Calculated properties

CsCuFeF6 [P-1] | r2SCAN+U | atomic volume: 16 Å3/atom
RbMnPuSe3 [P21/m] | r2SCAN+rVV10 | atomic volume: 31 Å3/atom
YMg2Pd [Cmcm] | r2SCAN | atomic volume: 22 Å3/atom
K2Pu3O8(TeO3)2 [P-1] | r2SCAN+U | atomic volume: 17 Å3/atom
NbO2F (niobium dioxide fluoride) [Ima2] | r2SCAN | atomic volume: 15 Å3/atom
Ir2AuZn4 [Cmmm] | r2SCAN | atomic volume: 15 Å3/atom
antifluorite dipotassium hexachlororhenate [Fm-3m] | r2SCAN+rVV10 | atomic volume: 26 Å3/atom [measured: volume 26.64 Å³/atom (diffraction)]
PdAuZn2 [Pmma] | r2SCAN | atomic volume: 15 Å3/atom
Au4InSnSb2 [I4/mmm] | r2SCAN | atomic volume: 23 Å3/atom
Y4PdPt3 [Pm] | r2SCAN | atomic volume: 22 Å3/atom
BiGa2OF7 [Imm2] | r2SCAN | atomic volume: 14 Å3/atom
Sr2CuUS5 [Cmc21] | r2SCAN | atomic volume: 24 Å3/atom
K3Nd(C2O4)3·3H2O [P-1] | r2SCAN+rVV10 | atomic volume: 12 Å3/atom
Cr2MoSiO6 [P1] | r2SCAN+U | atomic volume: 10 Å3/atom
Zr9Mo4P [P63/mmc] | r2SCAN | atomic volume: 20 Å3/atom
TlSrTiCl6 [Cc] | r2SCAN+U+rVV10 | atomic volume: 26 Å3/atom
C8H6ClN3O2S4 [P-1] | r2SCAN+rVV10 | atomic volume: 13 Å3/atom [measured: volume 13.89 Å³/atom (293 K, diffraction)]
Sc2Cr3Si4 [P41212] | r2SCAN | atomic volume: 14 Å3/atom
Tl2Pu2Br7 [Cmmm] | r2SCAN+rVV10 | atomic volume: 34 Å3/atom
MoFe2B4 [Immm] | r2SCAN | atomic volume: 8 Å3/atom [measured: volume 8.47 Å³/atom (diffraction)]
Sc4Ni3C5 [C2/m] | r2SCAN | atomic volume: 13 Å3/atom
SmGa6 [P4/nbm] | r2SCAN | atomic volume: 19 Å3/atom
KNbB2O6 [Pmn21] | r2SCAN | atomic volume: 14 Å3/atom
LaPdPtGa [P-6m2] | r2SCAN | atomic volume: 21 Å3/atom